Q: What does DFT-HSE06 give for CO2 (carbon dioxide) (P6222)?
A: The calculated E_gap is 8.28 eV.

Task: estimate the DFT-PBE result for a 2D sheet of InGaSeTe (ε_biax = -1.2% in plane).
Answer: hole eff. mass (directional harmonic avg.) 0.197 m_0

Q: What does DFT-PBE give for RuNiAgAl (F-43m)?
A: The B0 is 166 GPa.

Q: What does DFT-PBE give for InGa3O6 (Cm) (+0.75% [010] uniaxial strain)?
A: The first-shell O bond distance (max.) is 2.225 Å and the average Poisson strain is -0.223 %.

Q: What does DFT-PBE give for Ni3Cu3Al2 (R-3m)?
A: The average volume per atom is 12.0 Å³/atom.

In the lab, unstrained AgInSe2 (I-42d) shows a highest zone-centre phonon of 219 cm⁻¹ (single crystal, polarised far-infrared reflectivity at room temperature).
Q: What does PET-OMat-S (machine-learned potential) give for chalcopyrite AgInSe2 (I-42d) (-1% biaxial strain in the (001) plane) (remark: without LO-TO splitting)?
A: The maximum zone-center phonon frequency (no LO-TO splitting) is 193 cm^-1.

Task: estimate the DFT (LDA) result for ZrMoO5 (Pm).
Answer: hole eff. mass (directional harmonic avg.) 1.814 m_0

Task: estimate the PBE+D3(BJ) result for Au2SO4 (gold(I) sulfate) (Fddd) (remark: doubtful).
Answer: εs 5.7

Experiment gives AlN (2H, P63mc) a band gap of 6.2 eV (300 K).
Q: What does AM05 give for AlN (P-6m2) (remark: doubtful: the gap is so narrow that the bands may be crossed or inverted)?
A: The calculated E_gap is 0.03 eV.

Q: What does DFT-PBEsol give for PbSnSeTe (P4/mmm)?
A: The average volume per atom is 30.1 Å³/atom.

Task: estimate the DFT-PBE result for KLaCrO4 (Cmmm) (Amm2 ordering, 67% unlike pairs).
Answer: total magnetic moment per atom 0.29 μB per atom

Task: estimate the DFT-PBE result for CoRuGeSi (Pm).
Answer: total magnetic moment per atom 0.13 μB per atom